Simulation summary

Compound  Symmetry  System  Functional  Result  measured
trigonal ZrTa₅CN₅  #156  -  r²SCAN  density 13.63 g/cm³; mean distance to the nearest neighbour 2.200 Å; lattice constant a 3.006 Å; lattice constant c 16.78 Å; mean distance from the Ta site to its 6 nearest neighbours 2.218 Å  -
trigonal ScLaAl₂O₆  #164  -  GGA-PBE  density 4.575 g/cm³; mean distance to the nearest neighbour 1.947 Å; lattice constant a 3.481 Å; lattice constant c 11.54 Å; mean distance from the La site to its 6 nearest neighbours 2.359 Å  -
tetragonal BaTiO₃  #99  -1% uniaxial strain parallel to [100]  r²SCAN  density 5.978 g/cm³; mean distance to the nearest neighbour 2.080 Å; longest distance from O to its first shell of neighbours 1.998 Å; mean transverse strain 0.442 %  unstrained BaTiO3 (P4mm): density 6 g/cm³ (300 K)
cubic Ag₂O  #224  +1.5% uniaxial strain parallel to [110]  GGA-PBEsol  density 7.410 g/cm³; mean distance to the nearest neighbour 2.037 Å; shortest distance from O to its first shell of neighbours 2.036 Å; longest distance from O to its first shell of neighbours 2.038 Å; mean transverse strain -0.806 %  unstrained Ag2O (Pn-3m): density 7200 kg/m³
rorisite (CaFCl)  -  -  GGA-PBE  density 2.955 g/cm³; mean distance to the nearest neighbour 2.574 Å; lattice constant a 3.906 Å; lattice constant c 6.963 Å; mean distance from the Ca site to its 4 nearest neighbours 2.370 Å  a = 3.89, c = 6.81 Å (X-ray diffraction)
TlBe2BO3F2  R32  -  GGA-PBE  density 4.473 g/cm³; mean distance to the nearest neighbour 1.627 Å; lattice constant a 4.471 Å; lattice constant c 20.53 Å; mean distance from the Tl site to its 6 nearest neighbours 2.890 Å  a = 4.439, c = 19.942 Å (293 K, diffraction)
MoNiSi  F-43m  -  GGA-PBE  density 6.904 g/cm³; mean distance to the nearest neighbour 2.426 Å; lattice constant a 5.602 Å; mean distance from the Ni site to its 8 nearest neighbours 2.426 Å  -
CsCu4S3  P4/mmm  -  r²SCAN  density 5.320 g/cm³; mean distance to the nearest neighbour 2.473 Å; lattice constant a 3.942 Å; lattice constant c 9.706 Å; mean distance from the Cs site to its 20 nearest neighbours 3.794 Å  a = 3.975, c = 9.689 Å
cubic GaSn₂  #225  -  GGA-PBEsol  density 6.510 g/cm³; mean distance to the nearest neighbour 2.941 Å; lattice constant a 6.793 Å; mean distance from the Ga site to its 8 nearest neighbours 2.941 Å  -
hexagonal ordered K₀.₅Li₀.₅Te  #194  -  GGA-PBEsol  density 3.704 g/cm³; mean distance to the nearest neighbour 3.010 Å; lattice constant a 4.878 Å; lattice constant c 13.10 Å; mean distance from the Te site to its first shell of neighbours 2.754 Å  -
monoclinic ScInBN₃  #12  -  LDA  density 5.033 g/cm³; mean distance to the nearest neighbour 1.810 Å; lattice constant a 13.10 Å; lattice constant b 3.121 Å; lattice constant c 7.831 Å; β of the conventional cell 118.8 °  -
VNbSe4  P21/c  -  r²SCAN  density 5.963 g/cm³; mean distance to the nearest neighbour 2.535 Å; lattice constant a 6.643 Å; lattice constant b 6.427 Å; lattice constant c 6.658 Å; β of the conventional cell 115.8 °  -